{"formula": "monoclinic HfTi3O8", "sg": "P2/m", "case": "vanadium substitutional on titanium (site 1 of 2), 1 out of 6", "xc": "GGA-PBE", "maximum atom-resolved spin moment [μ_B]": 1.074}
{"formula": "CrNbSe4", "sg": "Pmn21", "case": "sheet, 1 layer", "xc": "HSE", "maximum atom-resolved spin moment [μ_B]": 3.056}
{"formula": "HfO2", "case": "(001) surface slab, ca. 8 Å thick, outermost hafnium exchanged for vanadium", "xc": "GGA-PBEsol", "maximum atom-resolved spin moment [μ_B]": 0.904}
{"formula": "Ac2O2BrCl", "sg": "P4mm", "case": "S substituting for Cl, 1 in 4", "xc": "r²SCAN", "remark": "doubtful", "maximum atom-resolved spin moment [μ_B]": 0.698}
{"formula": "rutile-type VF2", "case": "H_i (q = 0), cell size N_atoms = 24", "xc": "GGA-PBE", "remark": "doubtful", "maximum atom-resolved spin moment [μ_B]": 2.687}
{"formula": "triclinic SiGe3N4O2", "sg": "P1", "case": "v_N (q = 0) (site 1 of 4), cell size N_atoms = 30", "xc": "GGA-PBEsol", "maximum atom-resolved spin moment [μ_B]": 0.252}
{"formula": "In2PN", "sg": "P-4m2", "case": "neutral P vacancy, 32-atom cell", "xc": "r²SCAN", "maximum atom-resolved spin moment [μ_B]": 0.056}
{"formula": "monoclinic NiPdPt2Co4O8", "sg": "C2/m", "xc": "GGA-PBE", "remark": "doubtful", "maximum atom-resolved spin moment [μ_B]": 0.510}
{"formula": "rhombohedral Cr2Cl3Br3", "sg": "R3", "case": "isolated sheet, 2 monolayers", "xc": "LDA", "maximum atom-resolved spin moment [μ_B]": 2.999}
{"formula": "ScGa2AlO6", "sg": "R3", "case": "Cd substituting for Ga (site 2 of 2), 1 in 8", "xc": "GGA-PBEsol", "maximum atom-resolved spin moment [μ_B]": 0.095}
{"formula": "tetragonal Fe3Ni2", "sg": "P4/mmm", "case": "Co_Fe (site 3 of 4), 8.33% Co substitution", "xc": "GGA-PBEsol", "maximum atom-resolved spin moment [μ_B]": 2.670}
{"formula": "orthorhombic VO2", "sg": "Pnma", "xc": "MS2", "maximum atom-resolved spin moment [μ_B]": 1.090}
{"formula": "hexagonal VMoS2Te2", "sg": "P-6m2", "xc": "LDA", "maximum atom-resolved spin moment [μ_B]": 0.000}
{"formula": "tetragonal Si2GeSn", "sg": "P-4m2", "case": "Mg_Sn, 25% Mg doping, +2% biaxial strain in the (001) plane", "xc": "AM05", "maximum atom-resolved spin moment [μ_B]": 0.001}
{"formula": "orthorhombic H2CrO2", "sg": "Cmc21", "case": "isolated sheet, 1 ML", "xc": "r2SCAN+rVV10", "remark": "not the ground state", "maximum atom-resolved spin moment [μ_B]": 2.963}
{"formula": "α-Si3N4", "sg": "P31c", "case": "C_N (site 4 of 4), 1 out of 16", "xc": "GGA-PBEsol", "maximum atom-resolved spin moment [μ_B]": 0.379}
{"formula": "rhombohedral MnO", "sg": "R-3m", "case": "(0001) biaxial strain, ε_∥ = +4.5%", "xc": "r2SCAN+rVV10", "maximum atom-resolved spin moment [μ_B]": 4.220, "experiment": "unstrained MnO (R-3m): ordered moment = 4.61 μB (for Mn, 2 K, neutron powder diffraction)"}
{"formula": "rhombohedral TiCoSb", "sg": "R3m", "case": "Co_Ti (q = 0), -2% biaxial epitaxial strain on (111) (ordered-phase indexing), 24-atom simulation cell", "xc": "r²SCAN", "maximum atom-resolved spin moment [μ_B]": 2.323}
{"formula": "calcite-type AlBO3", "sg": "R-3c", "case": "Sn substituting for Al, 1 in 8", "xc": "GGA-PBE", "remark": "doubtful", "maximum atom-resolved spin moment [μ_B]": 0.422}
{"formula": "trigonal CdMnTe2(11-20)", "sg": "P3m1", "case": "9.0 Å thick film", "xc": "HSE", "remark": "not the ground state", "maximum atom-resolved spin moment [μ_B]": 4.505}
{"formula": "Ge6Si6SeN15", "sg": "R3", "xc": "HSE", "remark": "doubtful", "maximum atom-resolved spin moment [μ_B]": 0.000}
{"formula": "rutile MnF2", "xc": "GGA-PBEsol", "maximum atom-resolved spin moment [μ_B]": 4.416, "experiment": "ordered moment = 5 μB (rutile, for Mn)"}
{"formula": "In6Al12CN17", "sg": "Cm", "xc": "HSE", "maximum atom-resolved spin moment [μ_B]": 0.352}
{"formula": "rhombohedral BaCo2As2O8", "sg": "R-3", "xc": "GGA-PBE", "maximum atom-resolved spin moment [μ_B]": 2.575, "experiment": "ordered moment = 2.5 μB (single crystal, for Co, 1.8 K, VSM)"}